Simulation summary

ordered Sn0.5Ge1.5C in #8 (pressure: 4 GPa) was studied in LDA, where its volume equals 15.2 A^3/atom.

ordered CdS0.8Te0.2 in #82 was studied in Stillinger-Weber (force field), where its volume equals 26.5 A^3/atom.

Within rVV10, Cs3K2AuSb2 in R-3m is found to have a volume of 41.5 A^3/atom.

Within vdW-DF-cx, F1 H1 O1 in #19 (pressure: 4 GPa) is found to have a volume of 7.9 A^3/atom.

Within PBEsol, Zn2GaPN4 in I-4 (+1% biaxial strain in the (001) plane) is found to have a volume of 10.6 A^3/atom.

H1 In1 Rb1 Sb1 in #156 was studied in PBEsol, where its volume equals 28.9 A^3/atom.

Within LDA, Al1 Cd1 Y1 in #194 is found to have a volume of 21.4 A^3/atom.

Within PET-MAD-S 1.6+D3(BJ) (machine-learned potential), Mg2Cd3S3Se2 in R3m is found to have a volume of 25.2 A^3/atom.

ordered Co2NiAl0.5In2.5 in #139 was studied in MACE-MPA-0 (machine-learned potential), where its volume equals 14.8 A^3/atom.

Within LDA, ordered RhCd0.5Hg1.5 in #65 is found to have a volume of 17.2 A^3/atom.

HfNb2VC4 in P4/mmm was studied in r²SCAN+SOC, where its volume equals 11.0 A^3/atom.

Within PBEsol, Cd1 N6 in #5 (-1.2% uniaxial strain parallel to [100]) is found to have a volume of 14.5 A^3/atom.

wurtzite AlAs was studied in PET-OMat-S (machine-learned potential), where its volume equals 23.6 A^3/atom. When AlAs (F-43m) is measured, the volume is 22.67 Å³/atom (diffraction).

Al2 Cd1 W1 in #139 was studied in PBEsol (remark: doubtful: it relaxed to a cell whose proportions differ from the given one's by over 8%), where its volume equals 16.1 A^3/atom.

C3 Hf1 Nb1 Ta1 in #99 was studied in AM05, where its volume equals 11.4 A^3/atom.

Within r²SCAN+rVV10, Mo1 Ta5 in #123 is found to have a volume of 17.4 A^3/atom.